Calculated properties

DFT-PBE gives paraelectric SbSI (Pnma) a cell volume per atom of 34.0 A^3/atom. Measurements on it find a volume of 29.49 Å³/atom (diffraction).
DFT-PBE predicts that WCl<sub>4</sub> (C2/m) has a spin moment per W atom of 0.00 μ_B.
DFT-r2SCAN gives chalcopyrite CdSnAs<sub>2</sub> (I-42d) a longitudinal sound speed of 4.01 km/s.
BEEF-vdW gives 2H-SnS<sub>2</sub> an elastic stiffness constant C<sub>33</sub> of 17.5 GPa, an elastic stiffness constant C<sub>44</sub> of 3.7 GPa and an elastic stiffness constant C<sub>66</sub> of 39.9 GPa. As measured, it has a C33 of 39 GPa (2H (also labelled 1T), trigonal berndtite, single crystal, 295 K, rho*v_L^2 from time-domain Brillouin scattering velocity).
HSE06+D3 gives spinel HgCr<sub>2</sub>Se<sub>4</sub> (remark: D3 may have made this false) a formation energy of -0.83 eV atom⁻¹.
vdW-DF3-opt2 predicts that CoSb<sub>2</sub>O<sub>6</sub> (P4<sub>2</sub>/mnm) has a formation energy of -1.38 eV atom⁻¹.
PBEsol with its own U and V predicts that ZnSc2S4 (Fd-3m) (on the r2SCAN structure) has a theoretical energy gap of 1.21 eV. When it is measured, the band gap is 2.07 eV (powder, diffuse reflectance).
DFT-HSE06 gives geikielite (MgTiO<sub>3</sub>) (R-3) a formation energy of -3.10 eV atom⁻¹. As measured, it has a formation enthalpy of -1573 kJ/mol, or -3.2601 eV/atom (geikielite, rhombohedral, 298 K).
vdW-DF3-opt2 gives rock-salt KBr (Fm-3m) a bulk modulus B<sub>0</sub> of 17 GPa. Experimentally, KBr (Fm-3m) has a bulk modulus of 14.64 GPa (295 K, isothermal).
PBE0 predicts that Cs<sub>2</sub>AgF<sub>4</sub> (Cmce) (r2SCAN-optimized structure) has a theoretical energy gap of 3.20 eV. As measured, Cs2AgF4 (phase not stated) has an optical gap of 2.2 eV (charge-transfer absorption, optical absorption).
rVV10 predicts that Mg<sub>3</sub>Al<sub>2</sub>Si<sub>3</sub>O<sub>12</sub> garnet has a bulk modulus B<sub>0</sub> of 160 GPa. Experiment gives it a bulk modulus of 171 GPa (pyrope, static compression XRD).
r2SCAN+D4 gives beta-MnS (F-43m) a formation energy of -1.15 eV atom⁻¹. Experiment gives MnS (F-43m) a formation enthalpy of -47.6 kcal/mol (β, sphalerite, 298 K).
MACE-MPA-0 (a learned potential that was trained on PBE), at its own relaxed structure and not DFT's predicts that NiB (Cmcm) has a cell volume per atom of 7.9 A^3/atom. In the lab, it shows a volume of 8.02 Å³/atom (diffraction).
SCAN predicts that 3C-SiC has a formation energy of -0.29 eV atom⁻¹. In experiments on it, the formation enthalpy is -65.3 kJ/mol, or -0.338 eV/atom (cubic, beta, 298.15 K).
vdW-DF-cx gives monoclinic ZrO<sub>2</sub> (P2<sub>1</sub>/c) a formation energy of -3.58 eV atom⁻¹. Experiment gives it a formation enthalpy of -3.7915 eV/atom (baddeleyite, 298.15 K).
r2SCAN+rVV10 gives cubic V<sub>3</sub>Si a formation energy of -0.52 eV atom⁻¹. Experimentally, it has a formation enthalpy of -36.9 kcal/mol, or -0.4 eV/atom (298 K).